At the HSE06@PBE level, molybdomenite (lead selenite) (+1.6% biaxial strain parallel to (001)) shows a computed smallest direct gap of 3.851 eV. Experimentally, unstrained PbSeO3 (P21/m) has a band gap of 3.17 eV. According to DFT (PBEsol), Ca2TiSnO6 in #99 has a computed smallest direct gap of 2.603 eV. According to GFN1-xTB (tight binding), a 2D form of ZrPtS2Se2 (uniaxial ΔL/L_0 = +1.5% along the in-plane direction orthogonal to a shortest lattice vector) has a computed smallest direct gap of 0.771 eV. At the HSE03 level, LaScO3 in P3m1 shows a computed smallest direct gap of 5.172 eV. In experiments on LaScO3 (Pnma), the band gap is 6.0 eV (onset of optical conductivity). According to GFN1-xTB (tight binding), a 2D form of W3S5Se (+1.5% uniaxial strain along the shortest lattice vector) has a computed smallest direct gap of 2.044 eV. According to r2SCAN meta-GGA, GaB3N3As in #8 (under 2 GPa pressure) has a computed smallest direct gap of 0.655 eV. At the HSE06@PBE level, Ba2SrWO6 in #148 shows a computed smallest direct gap of 4.842 eV. According to BLYP+D3, Na2CuP in #63 (+2.4% [100] uniaxial strain) has a computed smallest direct gap of 0.860 eV. At the GLLB-SC level, Al3PAs2 in #156 shows a computed smallest direct gap of 3.381 eV. At the HSE06@PBE level, anatase hafnium oxide shows a computed smallest direct gap of 6.572 eV. As measured, HfO2 (phase not stated) has a smallest direct gap of 5.9 eV. According to HSE06@PBE, Au2O3 in Fdd2 has a computed smallest direct gap of 2.646 eV. According to AM05, zinc-blende ZnSe in F-43m has a computed smallest direct gap of 1.390 eV. In the lab, it shows a band gap of 2.69 eV (bulk, UV-Vis absorption).